Calculated properties

| compound | symmetry | system | method | remark | result | experimental value |
|---|---|---|---|---|---|---|
| NbMo₃N₄ | P-6m2 | neutral vacant Mo site (site 2 of 2), 32 atoms per supercell, pure elements as reference | r²SCAN | doubtful: it includes the strain energy of another functional's geometry | defect formation energy 0.47 eV | - |
| Ga₅P₂As₃ | I-4m2 | substitutional Si on the Ga site (site 3 of 3), substitution level 1/15 | GGA-PBE | - | calculated largest gap near E_F 0.556 eV; calculated ε(lowest unoccupied) − ε(highest occupied) 0.000 eV | undoped GaAs0.6P0.4 (alloy, F-43m): band gap 1.91 eV (300 K) |
| CaGe₂ (calcium digermanide) | P-3m1 | (11-20) facet, film thickness 14.2 Å | GGA-PBE | doubtful: the k-mesh, or the interpolation on it, may be too coarse | E_vac − E_F 4.04 eV | - |
| TaPtSi₂ | Pmn2₁ | - | PET-OMat-S (machine-learned potential) | - | cell volume per atom 16.0 Å^3/atom | - |